Simulation summary

MnF<sub>4</sub> (manganese fluoride) in I4<sub>1</sub>md; r²SCAN+U; compression modulus 51 GPa
Fe3CoIr2 in Cmmm; r2SCAN; compression modulus 229 GPa
Ti<sub>3</sub>Mn<sub>4</sub>AlH (titanium manganese aluminum hydride) in Pmmm; r2SCAN; compression modulus 77 GPa
TiPd2Cu in P4/mmm; LDA; compression modulus 206 GPa
Nb<sub>2</sub>VS<sub>4</sub> (niobium vanadium sulfide) in Pmma; r2SCAN; compression modulus 103 GPa
SrYAlTiO6 in Pc; r2SCAN; compression modulus 196 GPa
Sc<sub>4</sub>NbB<sub>4</sub>O<sub>3</sub> in P-3m1; r2SCAN; compression modulus 209 GPa
NaLaMn<sub>2</sub>O<sub>6</sub> (sodium lanthanum manganese oxide) in Pmma; r²SCAN+U; compression modulus 184 GPa
Al<sub>4</sub>Si<sub>2</sub>C<sub>5</sub> in R-3m; r²SCAN+rVV10; compression modulus 188 GPa
Ni<sub>2</sub>B (nickel boride) in I4/mcm; r2SCAN; compression modulus 277 GPa; vs expt.: bulk modulus 236.8 GPa (powder, high-pressure X-ray diffraction)
Sr<sub>2</sub>Th<sub>4</sub>H<sub>13</sub> (strontium thorium hydride) in Pmm2; r2SCAN; compression modulus 76 GPa
Mn-Ir-Al compound MnIr<sub>2</sub>Al<sub>4</sub> in R-3m; r2SCAN; compression modulus 168 GPa
CaLuAgTe<sub>3</sub> (calcium lutetium silver telluride) in P2<sub>1</sub>/m; r²SCAN+rVV10; compression modulus 43 GPa
Ti-V-Cr-Bi compound Ti<sub>5</sub>VCrBi in R3m; PBEsol; compression modulus 125 GPa
Ag2BeSiO4 in I-4; r2SCAN; compression modulus 141 GPa
Sb2Se3 in C2/m; r²SCAN+rVV10; compression modulus 28 GPa; vs expt.: Sb2Se3 (Pnma): bulk modulus 30 GPa (powder, pressure-volume equation of state)
B<sub>2</sub>S<sub>2</sub>O<sub>9</sub> in C2; r²SCAN+rVV10; compression modulus 42 GPa
Th11Os8Ta2B2O20 in P4/mmm; r2SCAN; compression modulus 216 GPa
Co2CrSi in Fm-3m; r2SCAN; compression modulus 245 GPa
LiAg<sub>6</sub>Ni<sub>4</sub>O<sub>12</sub> (lithium silver nickel oxide) in P2/m; r2SCAN; compression modulus 133 GPa
NiOs<sub>2</sub>O<sub>6</sub> (nickel osmium oxide) in R3; r²SCAN+U; compression modulus 178 GPa
NbCr<sub>2</sub>GaC<sub>2</sub> (niobium chromium gallium carbide) in P6<sub>3</sub>/mmc; r2SCAN; compression modulus 181 GPa
AgSbO3 in Fd-3m; r2SCAN; compression modulus 149 GPa
NiFeHTeO<sub>6</sub> in P1; r²SCAN+U; compression modulus 142 GPa